Formula & Space group & System & experiment & Functional & Remark & Result \\
\hline
iron monoaluminide (FeAl) & Imma, No. 74 & +3% biaxial strain in the (001) plane & unstrained FeAl (Pm-3m): ordered moment = 0 μB (for Fe) & r²SCAN+rVV10 & - & electronic density of states near the Fermi level (within about 0.2 eV) 0.524 states/eV per atom; average Fermi velocity 4.157 10⁵ m/s; near-EF spin polarization -51.80 %; maximum spin magnetic moment on a single atom 2.498 μB; energy relative to the unstrained structure 19.25 meV per atom; mean in-plane stress σ∥ (positive = tensile) 7.675 GPa \\
MgSn2WO6 & R3, No. 146 & - & - & PBEsol & - & C11 151.7 GPa; C12 113.5 GPa; C13 36.60 GPa; C33 119.3 GPa; C44 28.64 GPa \\
NaBiSeTe & R3m & - & - & r²SCAN+D3(BJ) & - & ΔEf -0.75 eV per atom \\
Zr2RuHg & P4/mmm & - & - & HSE06 & - & ΔEf -0.50 eV per atom \\
AgSbAsF12 & P1 & - & - & LDA & - & electronic density of states near the Fermi level (within about 0.4 eV) 0.240 states/eV per atom \\
1T-tantalum disulfide & P-3m1, No. 164 & - & TaS2 (Fmm2): volume = 35.06 Å³/atom (diffraction) & vdW-DF3-opt1 & - & volume 18.8 Å³/atom \\
RhIr2Mg3 & P4/mmm, No. 123 & on the lattice of RhNi2Mg3 & - & r2SCAN & without LO-TO splitting & maximum zone-center phonon frequency (no LO-TO splitting) 362 1/cm \\
Lu2AuCuGe2 & P3m1, No. 156 & on the lattice of Y2AuCuGe2 & - & r2SCAN & doubtful & electrical resistivity at 300 K 92.2 uOhm cm \\
LiBaTlSb2 & I-4m2 & - & - & MGGAC & - & electronic density of states near the Fermi level (within about 0.2 eV) 0.181 states/eV per atom \\
CsYMgSe3 & Cmcm & - & - & PBEsol & - & direction-averaged optical dielectric constant 5.190; direction-averaged n(0) 2.278 \\
CdZn2WAs4 & I-42m, No. 121 & - & - & vdW-DF2 & - & volume 27.2 Å³/atom \\
SrBi2O4 & C2/m, No. 12 & - & - & rVV10 & - & softest optical mode frequency at q = 0 (negative if unstable) 36.95 1/cm \\
MoSnS4 & I-4, No. 82 & on the lattice of HfSnS4 & - & GW (G0W0 from HSE06) & doubtful & theoretical minimum direct band gap 0.712 eV \\
RbBaHgBi & F-43m, No. 216 & - & - & PET-MAD-S 1.6 (machine-learned potential) & - & bulk elastic modulus 22 GPa \\
CaCu2In & P4/mmm, No. 123 & - & - & HSE06 & - & C13 39.59 GPa; C33 66.91 GPa; C44 22.27 GPa; Poisson's ratio (Voigt–Reuss–Hill average) 0.305; polycrystalline longitudinal sound velocity 3.773 km s⁻¹; shear sound speed (polycrystalline) 1.999 km s⁻¹ \\
SnTiSiGeO7 & P1, No. 1 & on the lattice of SnHfSiGeO7 & - & HSE06 & - & mean nearest-neighbour distance 1.764 angstrom; mean distance between the titanium site and the 6 closest atoms 2.038 angstrom \\
CoNiCu4 & P4/mmm, No. 123 & - & - & MACE-MPA-0 (machine-learned potential) & - & softest optical mode frequency at q = 0 (negative if unstable) 88.65 1/cm \\
CoBiTe & Pmn21, No. 31 & - & - & LDA & - & ΔEf -0.06 eV per atom \\
zinc-blende calcium oxide & - & - & CaO (rocksalt, Fm-3m): band gap = 6.9 eV & HSE06 & - & theoretical band gap Eg 4.73 eV \\
Ba2SrZn3O6 & C2 & - & - & rigid-ion Morse (force field) & - & Hill-averaged shear modulus GH 28.91 GPa; Hill-averaged Young's modulus 77.12 GPa; frequency of the highest optical mode at Γ in the computed cell 726.6 1/cm; mixing energy relative to BaZnO2 and SrZnO2 in the P3121 structure -0.845 meV per atom; Poisson's ratio (Voigt–Reuss–Hill average) 0.334; polycrystalline longitudinal sound velocity 4.585 km s⁻¹ \\
Mo2GaC & R-3m, No. 166 & on the lattice of Cr2GaC & - & HSE06 & - & softest optical mode frequency at q = 0 (negative if unstable) 119.8 1/cm \\
MgAu5As & P4/mmm, No. 123 & on the lattice of MgPt5As & - & PBEsol+SOC & doubtful & electronic density of states near the Fermi level (within about 0.2 eV) 0.264 states/eV per atom \\
B3N2P & I-4m2 & +1.5% biaxial strain in the (110) plane & - & r2SCAN & without LO-TO splitting & maximum zone-center phonon frequency (no LO-TO splitting) 1027 1/cm \\
ZrTiRu2N4 & Pmmm, No. 47 & - & - & AM05 & doubtful: it includes the strain energy of another functional's geometry & ΔEf -0.78 eV per atom \\
δ′-niobium nitride & - & +1% biaxial strain in the (11-20) plane & - & PBEsol & - & softest optical mode frequency at q = 0 (negative if unstable) 169.9 1/cm \\
ZrNbSi2As2 & P4mm & - & - & PET-OMat-S (machine-learned potential) & - & bulk elastic modulus 130 GPa \\
platinum(II) sulfide (PtS) & P42/mmc, No. 131 & -1.5% uniaxial strain along [100] & - & BEEF-vdW & without LO-TO splitting & maximum zone-center phonon frequency (no LO-TO splitting) 440 1/cm \\
CuIn2AsSe2 & I-4m2, No. 119 & -3% biaxial strain in the (001) plane & - & BEEF-vdW & - & volume 26.8 Å³/atom \\
Ba2ZrS2Se2 & I4/mmm, No. 139 & - & - & PET-OMat-S (machine-learned potential) & - & volume 29.7 Å³/atom \\
Hf6N2O & P-31m & - & - & HSE06 & - & electronic density of states near the Fermi level (within about 0.4 eV) 0.480 states/eV per atom \\
Pb3SiGe4 & Amm2, No. 38 & - & - & LAK & - & electronic density of states near the Fermi level (within about 0.2 eV) 0.119 states/eV per atom \\
cadmium selenide (CdSe) & R3m, No. 160 & - & CdSe (P63mc): volume = 28.05 Å³/atom (diffraction) & r2SCAN & - & volume 28.9 Å³/atom \\